[DFT (PBEsol)] rock-salt zinc monoxide in Fm-3m, cubic: V/N = 10 Å³/atom [lab value: ZnO (P63mc): volume = 11.80 Å³/atom (diffraction)]
[DFT (PBE)] C54-titanium disilicide: V/N = 14 Å³/atom [lab value: volume = 14.14 Å³/atom (diffraction)]
[PET-OMAD-S (machine-learned potential)] C15 ZrMo2 in Fd-3m: V/N = 18 Å³/atom [lab value: volume = 18.36 Å³/atom (diffraction)]
[DFT (PBEsol)] half-Heusler MgNiSb in F-43m: V/N = 18 Å³/atom
[Stillinger-Weber (force field)] wurtzite zinc monosulfide, biaxial ε∥ = +0.75%, (0001) plane: V/N = 20 Å³/atom [lab value: unstrained ZnS (P63mc): volume = 19.81 Å³/atom (diffraction)]
[SevenNet-l3i5 (machine-learned potential)] Hf2ZrC2N in P-3m1: V/N = 13 Å³/atom
[PET-OMAD-S (machine-learned potential)] Hf2Au in I4/mmm, +0.8% biaxial strain in the (001) plane: V/N = 20 Å³/atom [lab value: unstrained Hf2Au (I4/mmm): volume = 20.19 Å³/atom (diffraction)]
[DFT (PBEsol)] antifluorite dirubidium telluride in Fm-3m, cubic: V/N = 50 Å³/atom
[DFT (PBE)] dolomite (MgCaC2O6), under an applied pressure of 3 GPa: V/N = 11 Å³/atom [lab value: MgCaC2O6 (R-3) at ambient pressure: volume = 10.65 Å³/atom (diffraction)]
[PET-OMat-S (machine-learned potential)] A15 AuZr3: V/N = 21 Å³/atom [lab value: volume = 20.64 Å³/atom (diffraction)]
[DFT (PBEsol)] gamma-CuTi: V/N = 14 Å³/atom [lab value: volume = 14.22 Å³/atom (diffraction)]
[vdW-DF-cx] wurtzite boron monophosphide in P63mc, hexagonal, under an applied pressure of 6 GPa: V/N = 12 Å³/atom [lab value: BP (F-43m) at ambient pressure: volume = 11.77 Å³/atom (diffraction)]
[DFT (PBEsol)] tetragonal lithium indate: V/N = 11 Å³/atom
[PET-OMAD-S (machine-learned potential)] cubic NaK3I4 in Pm-3m, cubic: V/N = 41 Å³/atom
[DFT (r2SCAN)] alpha-ditantalum carbide, under uniaxial strain of +1% in the [0001] direction: V/N = 14 Å³/atom [lab value: unstrained Ta2C (P-3m1): volume = 13.77 Å³/atom (293 K, diffraction)]
[DFT (r2SCAN)] L12 ZrIr3 in Pm-3m: V/N = 15 Å³/atom [lab value: volume = 15.29 Å³/atom (diffraction)]
[TPSS] magnesite (MgCO3) in R-3c, +0.5% biaxial strain in the (0001) plane: V/N = 10 Å³/atom [lab value: unstrained MgCO3 (R-3c): volume = 9.32 Å³/atom (diffraction)]
[LAK] orthorhombic W3Ta in Cmmm, orthorhombic: V/N = 17 Å³/atom
[PET-OMat-S (machine-learned potential)] tetragonal Al2AsSb in P-4m2, tetragonal, biaxial ε∥ = +0.75%, (001) plane: V/N = 27 Å³/atom
[RPBE] silver subfluoride (Ag2F) in P-3m1, trigonal: V/N = 17 Å³/atom [lab value: volume = 14.56 Å³/atom (diffraction)]
[BLYP+D3] tetragonal Al2GaSb2As in I-4m2, tetragonal: V/N = 28 Å³/atom
[DFT (PBEsol)] monoclinic CuLiO2 in C2/m, monoclinic: V/N = 9 Å³/atom
[AM05] CsCl-type AlIr, under an applied pressure of 8 GPa: V/N = 13 Å³/atom
[rSCAN] L12 Ga3Sc: V/N = 17 Å³/atom [lab value: volume = 17.17 Å³/atom (diffraction)]
[DFT-LDA] 3C-carborundum in F-43m, cubic, under uniaxial strain of +1.5% in the [111] direction: V/N = 10 Å³/atom [lab value: unstrained SiC (F-43m): volume = 10.35 Å³/atom (diffraction)]
[PET-OMAD-S (machine-learned potential)] B1 calcium monosulfide, under an applied pressure of 1 GPa: V/N = 22 Å³/atom [lab value: CaS (Fm-3m) at ambient pressure: volume = 23.03 Å³/atom (diffraction)]
[revPBE] aluminium (Al): V/N = 16 Å³/atom [lab value: volume = 16.41 Å³/atom (diffraction)]
[MACE-MPA-0 (machine-learned potential)] hafnium indium carbide MAX phase: V/N = 18 Å³/atom
[DFT-LDA] TaNbSi in P3m1: V/N = 17 Å³/atom
[AM05] TaVN in P3m1: V/N = 12 Å³/atom
[DFT (PBEsol)] zinc-blende GaP in F-43m: V/N = 20 Å³/atom [lab value: volume = 20.24 Å³/atom (diffraction)]
[PET-MAD-S 1.6 (machine-learned potential)] CrB-type niobium monoboride: V/N = 11 Å³/atom [lab value: volume = 11.39 Å³/atom (diffraction)]